DFT results

When B2 PdCu (#221) (-1% isotropic strain within the (111) plane) is calculated with HISS, the calculated Eg is 0.00 eV. As measured, unstrained PdCu (Pm-3m) has a band gap of 0 eV (metallic, no gap).
We ran PBE0 on α-germanium monotelluride (pressurized to 0.5 GPa) and found that its calculated Eg is 1.34 eV. Measurements on GeTe (R3m) at ambient pressure find an optical gap of 0.5 eV.
We ran r²SCAN+rVV10 on Ge₂LaNbO₆ (#146) and found that its calculated Eg is 2.68 eV.
We ran N12-SX on Au2ZnSnS4 (I-42m) (on the lattice of Ag2ZnSnS4) and found that its calculated Eg is 0.36 eV.
When delafossite PdCoO₂ (#166) (pressurized to 7.5 GPa) is calculated with HISS, the calculated Eg is 0.00 eV. In the lab, PdCoO2 (delafossite, R-3m) at ambient pressure shows a band gap of 0 eV (metallic, no gap).
When Mg₂STe (#160) is calculated with hybrid DFT (HSE06), the calculated Eg is 2.33 eV.
We ran hybrid DFT (HSE06) on W₃Se₂Te₄ (#156) and found that its calculated Eg is 0.73 eV.
When LiSr₂PO (#123) is calculated with DFT (PBEsol), the calculated Eg is 0.00 eV.
When Zn₂SSe (#115) (pressurized to 1.5 GPa) is calculated with DFT (r2SCAN), the calculated Eg is 2.27 eV.
When Hf₅S (#12) is calculated with GAM, the calculated Eg is 0.00 eV.
We ran DFT (r2SCAN) on TiVTa2O8 (Imm2) and found that its calculated Eg is 0.00 eV.
We ran optB88-vdW on NbTi₃Ge₂ (#107) and found that its calculated Eg is 0.00 eV.
When CdBeSSe (#31) ((001) plane strained biaxially by +2.4%, remaining dimensions unchanged) is calculated with DFT (PBEsol), the calculated Eg is 1.83 eV.
We ran r²SCAN+rVV10 on Hf2ZrNbN4 (P3m1) and found that its calculated Eg is 0.00 eV.
We ran DD-RSH-CAM+SOC on BiSbIn₂O₆ (#31) and found that its calculated Eg is 3.55 eV.
When Mg2SeTe (R-3m) is calculated with DD-RSH-CAM, the calculated Eg is 1.20 eV.
When Cu₂ZnSiS₂Se₂ (#42) (-2% isotropic strain within the (001) plane) is calculated with DD-r²SCANH, the calculated Eg is 2.26 eV.
We ran DFT (r2SCAN) on δ-gallia (pressurized to 4.5 GPa) and found that its calculated Eg is 3.43 eV. Experimentally, Ga2O3 (beta, monoclinic, C2/m) at ambient pressure has a band gap of 4.6 eV (powder, 300 K, diffuse reflectance).
We ran B3LYP on gamma-H₄NBr (#129) (remark: doubtful: the step to a band edge, which was taken from another method's bands, may not hold here) and found that its calculated Eg is 5.89 eV.
We ran WC on face-centered cubic platinum (+1% uniaxial strain parallel to [111]) and found that its calculated Eg is 0.00 eV. In experiments on unstrained Pt (Fm-3m), the band gap is 0 eV (a metal, no gap).
We ran HISS on Sc₂AgGa₃ (#156) and found that its calculated Eg is 0.00 eV.
When Ta₂V₄CN₂ (#5) (fixed Ta₂Nb₄CN₂ cell) is calculated with hybrid DFT (HSE06), the calculated Eg is 0.00 eV.
When Ba₃MgO (#221) ((001) plane strained biaxially by +2%, remaining dimensions unchanged) is calculated with SCAN, the calculated Eg is 0.00 eV.
We ran mBJ on MgP₂ (#33) (fixed HgP₂ cell) and found that its calculated Eg is 2.12 eV.
We ran DFT (PBEsol) on SrLaCu (#63) and found that its calculated Eg is 0.00 eV.
We ran hybrid DFT (HSE06) on TiNi₂ (#227) and found that its calculated Eg is 0.00 eV.
We ran HISS on MgZnTe₂ (#115) and found that its calculated Eg is 2.99 eV.
We ran r²SCAN0+SOC on Ba2ZrTiO6 (Fm-3m) (+0.75% uniaxial strain along [111]) and found that its calculated Eg is 4.89 eV. In experiments on unstrained Ba2ZrTiO6 (alloy, Pm-3m), the band gap is 3.3 eV (diffuse reflectance).
When tin(II) selenide (SnSe) (#156) (+2.4% isotropic strain within the (0001) plane) is calculated with hybrid DFT (HSE06), the calculated Eg is 0.31 eV. Experimentally, unstrained SnSe (orthorhombic, Pnma) has a band gap of 0.9 eV.
When MgCd₃Hg₂Te₆ (#156) is calculated with TPSSh, the calculated Eg is 0.81 eV.
We ran r²SCAN+rVV10 on BiAsSe₃ (#160) and found that its calculated Eg is 0.56 eV.
We ran hybrid DFT (HSE06) on Ga₂Al₅As₅P₂ (#160) and found that its calculated Eg is 2.10 eV.